Simulation summary

When Pd7Au2O10 in I41 is calculated with r²SCAN, the volume is 13.1 Å^3/atom.
We ran r²SCAN on VCr3B8 in #8 and found that its formation energy from the elements is -0.42 eV atom⁻¹.
We ran r²SCAN on Ta2NbN3 in P-62m and found that its formation energy from the elements is -1.36 eV atom⁻¹.
When Li2WMo3N6 in #193 is calculated with r²SCAN, the volume is 9.4 Å^3/atom.
We ran r²SCAN on NdMnB4 in #55 and found that its shear modulus is 168 GPa and its Young's modulus of elasticity is 379 GPa.
We ran r²SCAN+U on Bi7ScMo6O30 in #148 and found that its formation energy from the elements is -1.84 eV atom⁻¹.
We ran r²SCAN on alpha-dilithium oxide and found that its volume is 8.0 Å^3/atom. In experiments on it, the volume is 8.23 Å³/atom (diffraction).
We ran r²SCAN+rVV10 on Cs2Pt3Se4 in Fmmm and found that its formation energy from the elements is -0.81 eV atom⁻¹.
When CsLuSnS4 in P-1 is calculated with HSEsol, the volume is 29.4 Å^3/atom.
We ran r²SCAN on CsBaSb in P-62m and found that its net magnetic moment μ is 0.00 Bohr magnetons per atom.
We ran r²SCAN on the (10-10) surface of BaZrSi3O9 in P-6c2 (remark: may be polar) and found that its surface energy per unit area is 1.62 J/m2.
We ran r²SCAN on RuN3F2 in #12 and found that its ε∞ (r2SCAN) is 3.57.